DFT results

Mn6GaSnC2 (#123) was studied in r2SCAN, where its atomic volume equals 13.3 Å3/atom.
Within r2SCAN, In3Al8SbP12 (P1) is found to have a r2SCAN electronic dielectric constant of 9.74.
Li2VO3 (#63) was studied in r²SCAN+U, where its formation energy from the elements equals -2.46 eV per atom.
Within r²SCANh, SrBi2Te4 (#166) is found to have a net magnetic moment μ of 0.00 μB per atom.
Within r2SCAN, RbPd3O6 (#12) is found to have a largest site-resolved magnetic moment of 0.53 Bohr magnetons, a magnetization of 0.00 T and an energy change from FM to the most stable non-FM ordering of -2 meV per magnetic atom.
A (310) slab of AgC6F5 (#63) was studied in r²SCAN+rVV10, where its surface formation energy equals 0.17 J/m2.
Na2ZnS2 (#72) was studied in r²SCAN, harmonic, where its r2SCAN wavenumber of the lowest Γ-point optical phonon (negative when imaginary) equals 78 cm^-1, its highest Γ-point phonon frequency without LO-TO splitting (r2SCAN) equals 320 cm^-1, its DFT (r2SCAN) frequency of the lowest-lying period-doubling lattice mode (imaginary taken as negative) equals 47 cm^-1, its frequency of the most unstable phonon mode from r2SCAN (negative, or 0 if all modes are stable) equals 0 cm^-1, its highest phonon frequency calculated with r2SCAN equals 335 cm^-1 and its average phonon frequency ⟨ω⟩ calculated with r2SCAN equals 172 cm^-1.
Within r2SCAN, Ta7Al (#200) is found to have a formation energy from the elements of -0.10 eV per atom.
Within r2SCAN, Lu3MgCo2 (P4/mmm) is found to have a modulus of elasticity in shear of 45 GPa and a Young's modulus of 111 GPa.
Within r2SCAN, the (0001) surface of GdMgPd (P-62m) is found to have a surface formation energy of 1.10 J/m2.
Rb2ZrO(P2O7) (#62) was studied in r2SCAN, where its theoretical energy band gap equals 5.55 eV.
Within r²SCAN+rVV10, Pd5Te7 (#12) is found to have a net magnetic moment μ of 0.00 μB per atom.
The (101) surface of ThNiSi (I41md) (no spin) was studied in r2SCAN, where its surface formation energy equals 1.75 J/m2.
A Li atom occupying a Be lattice site in Hg2BeTe3 (#36) was studied in a hydrogen-like model (on r²SCAN+rVV10's band mass) (remark: a hydrogen-like estimate), where its acceptor ionisation energy (EA − EV) equals 0.02 eV and its deepest defect transition level, from the nearer of the VBM and CBM equals 0.02 eV.
Within r2SCAN, Ga2SiS (#122) is found to have a mass per unit volume of 3.85 g cm⁻³, an E_compound − E_competing phases of 51 meV/atom and a cohesion energy of 3.66 eV per atom.
AgTe (#62) was studied in r²SCAN+rVV10, where its atomic volume equals 25.9 Å3/atom. When it is measured, the volume is 25.74 Å³/atom (diffraction).